Simulation summary

r2SCAN+rVV10 predicts that RbMnPaSe4 in P2_1/m has a size of the spin moment per manganese atom with spin-orbit interaction included of 3.97 Bohr magnetons and a size of the spin moment per protactinium atom with spin-orbit interaction included of 0.16 Bohr magnetons. r²SCAN gives TbNi2P2 in I4/mmm a volume of 13.9 Å3/atom. As measured, it has a volume of 14.01 Å³/atom (diffraction). r²SCAN gives IrPt4Zn5 in P4/mmm a mean Bader charge on iridium atoms of -0.65 e, a mean Bader charge on platinum atoms of -0.66 e and a mean Bader charge on zinc atoms of 0.66 e. r²SCAN predicts that Ti4PdCu in P4/mmm has an electronic density of states at the Fermi level N(EF) of 0.43 per eV per atom. r²SCAN predicts that La2GeSi2 in Cmcm has an occupation n_4p per Ge atom of 2.8, an occupied Ge 4p band center relative to the Fermi level of -2.77 eV, an occupation n_3p per Si atom of 2.7 and an occupied Si 3p band center relative to the Fermi level of -3.60 eV. r²SCAN predicts that ScCoZn3 in P-1 has an occupation n_3d per Sc atom of 2.1, an occupied Sc 3d band center relative to the Fermi level of -1.95 eV, an occupation n_3d per Co atom of 8.1, an occupied Co 3d band center relative to the Fermi level of -1.61 eV, an occupation n_3d per Zn atom of 10 and an occupied Zn 3d band center relative to the Fermi level of -7.54 eV. r²SCAN predicts that Cu6MnWSe8 in P-4m2 has an average Bader volume of Cu of 14.3 Å3, an average Bader volume of Mn of 11.5 Å3, an average Bader volume of W of 15.5 Å3 and an average Bader volume of Se of 29.5 Å3. HSE06 predicts that Ca2CoIrO6 in P-1 has a theoretical band gap of 1.43 eV.